First-principles data

compound; space group; case; method; remark; result; observed
rutile O2Ta; P42/mnm, no. 136; -; DFT-r2SCAN; -; average volume per atom 12 Å³ per atom; O2Ta (I41/a): volume = 11.31 Å³/atom (diffraction)
neodymium copper ruthenium oxide (Nd2CuRuO6); P21/c, no. 14; -; DFT-r2SCAN; 4f moments left out; "highest magnetic moment on any atom 1.25 μ_B; Js 0.29 T; energy of the lowest non-ferromagnetic order relative to the ferromagnetic state 27 meV per magnetic atom"; -
GeMg3O5; R-3m, no. 166; spin polarisation off; r²SCAN+U; -; average volume per atom 10 Å³ per atom; -
ilmenite-type CuVO3; R-3; -; DFT-r2SCAN; -; K0 168 GPa; -
AlBO3; C2/c, no. 15; -; DFT-r2SCAN; -; "mass per unit volume 3.81 g/cm³; energy above the lowest-energy combination of other phases 51 meV per atom; cohesive energy of the solid 6.57 eV/atom"; -
lanthanum bismuth zinc oxide (LaBiZnO4); C2/c, no. 15; -; r²SCAN+rVV10; -; average volume per atom 16 Å³ per atom; -
lanthanum copper iron oxide (La2CuFeO5); P-6m2, no. 187; -; r²SCAN+U; -; magnetization M 0.0 Bohr magnetons per atom; -
SeSiTe; I212121, no. 24; -; r²SCAN+rVV10; -; enthalpy of formation -0.3 eV/atom; -